1. Cs2NiCl5 (space group P4/mmm): r2SCAN+U+rVV10 maximum local magnetic moment 1.11 Bohr magnetons, saturation magnetization 0.00 T, min(E_non-FM) − E_FM -84 meV per magnetic atom
2. La2NiMnO6 (space group Fm-3m): r2SCAN+U maximum local magnetic moment 2.72 Bohr magnetons, saturation magnetization 0.51 T, min(E_non-FM) − E_FM 52 meV per magnetic atom; vs experiment: La2NiMnO6 (P21/c): saturation moment per atom = 0.439 μB (polycrystal, 5 K, magnetization up to 5 T); La2NiMnO6 (double perovskite): ordered moment = 3 μB (ceramic, for Mn, neutron diffraction)